CdZnSi$_2$As$_4$ (#82), point defect Na$_{Zn}$ by the study of a defect (r²SCAN, against HSE06's band edges) → defect formation energy (DFE) with E$_F$ at the center of the band gap, under defect-favoring growth conditions 0.66 eV, mid-gap defect formation energy minimised over sites and allowed chemical potentials 0.66 eV
KNaZnAs$_2$O$_7$ (#14) by r²SCAN → elongation of the equilibrium crystal shape 1.4, flatness of the Wulff construction 1.17, surface area fraction of the dominant form on the equilibrium crystal shape 40 %, area-weighted mean surface energy from the Wulff construction 0.505 J/m^2, formation energy of a 5 nm nanoparticle -1.636 eV/atom
Ga$_8$O$_5$(BO$_4$)(BO$_3$)$_3$ (#8) by HSE → volume 11.3 Å^3/atom
U$_3$Fe$_2$Si$_7$ (#65) by r²SCAN → modulus of rigidity 86 GPa, elastic modulus 212 GPa
ThNbGe$_2$ (#62), (112) facet by r²SCAN+rVV10 → surface energy per unit area 1.48 J/m^2
NaLa(CO$_3$)$_2$ (#26) by HSE → ΔH$_f$ -2.21 eV/atom
tetragonal RbLi2PTe4 (I-42m) by r²SCAN+rVV10 → net magnetic moment μ 0.00 μB/atom
Ca3Ni2Ge3 (Cmcm) by r²SCAN → net magnetic moment μ 0.00 μB/atom
Ag$_2$Ti$_4$O$_9$ (#12) by an optimally tuned hybrid with spin-orbit coupling → calculated band-gap energy 4.37 eV
Rh2CdGa (P4/mmm) by r²SCAN → volume 14.8 Å^3/atom
ZrAu (#123) by r²SCAN+rVV10 → volume 19.4 Å^3/atom
LiSr$_2$ReN$_4$ (#11) by r²SCAN+rVV10 → net magnetic moment μ 0.00 μB/atom
Ca2ZnWO6 (P21/c) by r²SCAN → net magnetic moment μ 0.00 μB/atom
CoPd$_2$ (#71) by r²SCAN → calculated density 10.85 g cm⁻³, decomposition energy (negative if stable) 32 meV per atom, E$_{coh}$ 4.30 eV/atom, Fermi-level density of states 0.61 per eV per atom
YZr$_{26}$P$_{27}$ (#225) by r²SCAN → net magnetic moment μ 0.00 μB/atom
alpha′-Ag$_3$In (#221), (111) facet by r²SCAN (remark: on (111), nearest to Ag) → DFT-r2SCAN reaction barrier for H$_2$ dissociation starting from the free molecule and clean surface 1.38 eV, E$_{TS}$(H$_2$ dissociation, r²SCAN) 1.38 eV
Nd$_2$RhGe$_3$ (#25) by r²SCAN (remark: 4f moments left out) → net magnetic moment μ 0.00 μB/atom
kesterite Ag2ZnGeS4 by r²SCAN → incompressibility 66 GPa
ZrZnGe$_2$ (#123) by r²SCAN → ΔH$_f$ -0.29 eV/atom
La$_6$MgCo$_2$ (#71) by r²SCAN → calculated density 6.11 g cm⁻³, decomposition energy (negative if stable) 31 meV per atom, E$_{coh}$ 3.90 eV/atom, Fermi-level density of states 1.14 per eV per atom
Pt5B2 (C2/c) by r²SCAN → calculated density 18.25 g cm⁻³, decomposition energy (negative if stable) 72 meV per atom, E$_{coh}$ 6.01 eV/atom, Fermi-level density of states 0.31 per eV per atom
Ti$_2$V$_2$C$_3$ (#12), (201) facet by r²SCAN → vacuum work function 3.68 eV
Hf$_3$SiN (#63), (130) facet by RPBE → energy of hydrogen adsorption with the revised Perdew–Burke–Ernzerhof (RPBE) functional -1.238 eV
La3Ni3Sn4 (I-43d), (111) surface, no spin by r²SCAN → surface energy per unit area 1.00 J/m^2
Cu12RhO4(PO4)3 (P1) by HSE → calculated band-gap energy 0.00 eV
Li$_2$SrCoO$_4$ (#121), (001) facet by r²SCAN → surface energy per unit area 0.89 J/m^2
Ca$_2$VO$_3$ (#164), (10-12) facet, on: anion, u: V 0 by r²SCAN+U with 0 eV on V → H adsorption energy at an anion site 1.18 eV
Gd$_3$NCl$_6$ (#2) by PBEsol ΔSCF, scaled to measurement → E$_{abs}$(Ce³⁺, lowest 4f→5d) 3.18 eV, Ce³⁺ 5d–4f emission energy 2.82 eV
Cu2CdSnTe2S2 (C2) by r²SCAN → ΔH$_f$ -0.38 eV/atom
CaNi$_2$Ge$_2$ (#139), (103) facet by RPBE → RPBE-calculated adsorption energy E$_{ads}$ for OH -0.77 eV, energy of chlorine adsorption with the revised Perdew–Burke–Ernzerhof (RPBE) functional -1.51 eV, RPBE adsorption energy difference ΔE_Cl − ΔE_OH -0.741 eV
zinc aluminum selenide (#82) by r²SCAN+rVV10 → incompressibility 47 GPa; vs experiment: bulk modulus 43.7 GPa (defect chalcopyrite, second-order Birch-Murnaghan fit, high-pressure X-ray diffraction)
CaBi$_2$Se$_4$ (#166) by HSE → volume 30.4 Å^3/atom